Formula  Space group  Case  Functional  Remark  Result  lab value
NiB2O4  C2/c  -  r²SCAN+U  -  crystal density 4.46 g/cm^3; E_compound − E_competing phases -15 meV/atom  -
TiTcI2Cl6  Cmmm  -  r²SCAN+rVV10  -  volume per atom 28.2 Å^3/atom  -
BiTaO4  P21  -  DFT-r2SCAN  -  volume per atom 12.3 Å^3/atom  BiTaO4 (Pnna): volume = 13.72 Å³/atom (diffraction)
LiTl9Mn3F24  R3m  -  r²SCAN+U  -  volume per atom 16.8 Å^3/atom  -
Pt5S4I2  Immm  -  rev-vdW-DF2  -  crystal density 9.23 g/cm^3; DOS(E_F) 0.105 per eV per atom  -
salesite Cu(IO3)(OH)  -  -  DFT-r2SCAN  -  volume per atom 12.5 Å^3/atom  volume = 12.35 Å³/atom (diffraction)
FeVTe  F-43m  double counting: fixed, kelvin: 600  PBEsol+DMFT at 600 K with a fixed double counting, paramagnetic  -  energy gap from paramagnetic DMFT 0.0 eV; mass renormalisation factor within DMFT 1.7; Sommerfeld parameter γ per f.u. in dynamical mean-field theory (DMFT) 17.6 mJ/(mol K²); maximum persistent local magnetic moment along one axis in the paramagnetic state (DMFT) 0.9 μB; largest equal-time local moment ⟨m_z²⟩^(1/2) from dynamical mean-field theory (DMFT) 2.10 μB  -
RuB2  Pmmn  -  DFT-r2SCAN  -  formation energy per atom -0.31 eV/atom  -
Os4Al5  I4/mmm  -  DFT-r2SCAN  -  volume per atom 13.6 Å^3/atom  -
LiCa10La  P4/mmm  -  DFT-r2SCAN  -  formation energy per atom 0.02 eV/atom  -
KLaTe2  R-3m  -  DFT-HSE06  -  calculated min. direct gap 2.81 eV  -
Mo3P  I-42m  -  DFT-PBE  -  G 102 GPa; E-modulus 271 GPa  -
TlBiHgTe3  Cmcm  -  r²SCAN+rVV10  -  volume per atom 32.7 Å^3/atom  -
LiFeF3  Cc  -  DFT-HSE06  -  HSE06 band gap reduction on ferromagnetic spin alignment 0.26 eV; FM-state bandgap (HSE06) 3.89 eV  -
Cs2U3Ti2O13  R-3m  -  r²SCAN+U  the magnetic order is undecided  total magnetic moment per atom 0.10 μ_B/atom  -
Si3ON3H  Pm  -  DFT-r2SCAN  -  formation energy per atom -1.38 eV/atom  -